First-principles data

| formula | symmetry | method | volume per atom [Å3/atom] | experiment |
|---|---|---|---|---|
| NaCl-type zirconium monoboride | - | r2SCAN | 15 | - |
| Cr4InSe8 | F-43m | r2SCAN | 23 | - |
| Pt2Rh7 | P-31m | rev-vdW-DF2 | 14 | - |
| V2ZnC | P63/mmc | r2SCAN | 12 | - |
| PrPt8P2 | C2/m | r2SCAN | 16 | - |
| Mo2Co21B6 | Fm-3m | r2SCAN | 10 | - |
| Zn5Cu2Ru | I4/mmm | r2SCAN | 13 | - |
| AlHf2C MAX phase | P63/mmc | LDA | 16 | - |
| Na2Al2O7B2 | P-31c | HSE06 | 12 | volume 11.78 Å³/atom (diffraction) |
| Co3SmB2 | P6/mmm | r2SCAN | 11 | volume 11.29 Å³/atom (diffraction) |
| AlGeTe3 | P-31m | HSE06+D3 | 28 | - |
| high quartz (silica) | - | r2SCAN | 14 | volume 13.23 Å³/atom (diffraction) |